Computed values

formula, space group, theory, remark, enthalpy of formation [eV per atom], experimental value
orthorhombic GeS2, Fdd2, revPBE, it relaxed far from the starting structure, -0.3, "GeS2 (P21/c): formation enthalpy = -125 kJ/mol (at 298 K, by fluorine bomb calorimetry)"